DFT results

Calculations on InP (indium monophosphide) (-1% (001) biaxial strain) with PET-OMat-S (machine-learned potential) yield a strain energy Es of 1.430 meV atom⁻¹ and an average in-plane normal stress (+ tensile, − compressive) of -0.859 GPa.
Experimentally, NaCl (Fm-3m) has a volume of 22.43 Å³/atom (diffraction). With DFT (PBEsol), we obtain for NaCl (common salt) an average volume per atom of 22 A^3/atom.
Experimentally, unstrained C (diamond, Fd-3m) has a static permittivity of 5.5. With DFT (PBE), we obtain for cubic diamond (carbon) (-1% (001) biaxial strain) a static εr of 6.
With PET-OMat-S (machine-learned potential), we obtain for intermetallic Fe2Ag3Cu2Ga (space group Pmmm) (remark: without LO-TO splitting) an ω_max(Γ) of 212 cm-1.
Calculations on Ga6Al2NP7 (space group Pm) with MACE-MPA-0+D3(BJ) (machine-learned potential) yield a B0 of 90 GPa.
With PET-OMat-S (machine-learned potential), we obtain for intermetallic RuNi2Cd (space group Fm-3m) a formation energy from the elements of 0.3 eV per atom.
Measurements on TaC (Fm-3m) find a volume of 11.04 Å³/atom (diffraction). Calculations on TaC (tantalum(IV) carbide) (space group P63mc) with DFT (PBEsol) yield an average volume per atom of 14 A^3/atom.
Calculations on the hafnium tantalum silicide HfTa3Si4 (space group Pmm2) with DFT (PBE) yield a density of states N(E) averaged over approximately EF ± 0.2 eV of 0.408 states/eV per atom.
Calculations on rock-salt silver monochloride (+0.8% (111) biaxial strain) with DFT (PBEsol) yield a lowest optical phonon frequency at Γ (imaginary shown as negative) of 111.2 cm-1.
Calculations on Ca2NCl (calcium nitride chloride) (space group R-3m) (uniaxial strain ε = -2% along [0001]) with DFT (PBEsol) yield a lowest optical phonon frequency at Γ (imaginary shown as negative) of 140.8 cm-1 and a mean high-frequency relative permittivity of 4.792.
With DFT-LDA, we obtain for ordered Mg0.5Zn0.5SnO3 (space group R3) a calculated smallest valence-to-conduction band gap at the same k-point of 2.302 eV.
Calculations on Tl3SbS3 (space group R3m) (uniaxial strain ε = +1.5% along [11-20]) with SevenNet-0 (machine-learned potential) yield a strain energy Es of 0.061 meV atom⁻¹ and an applied uniaxial stress (σ > 0 for tension) of 0.056 GPa.